DFT (r2SCAN) gives an AgAsO₃(100) slab (space group P-1, no. 2) a surface energy of 0.38 J/m².
When BiGaTeO6 (P312) is measured, the band gap is 3.49 eV (298 K, UV-vis diffuse reflectance). DFT (r2SCAN) predicts that BiGaTeO₆ (space group P-31c, no. 163) has a calculated least direct gap of 3.17 eV.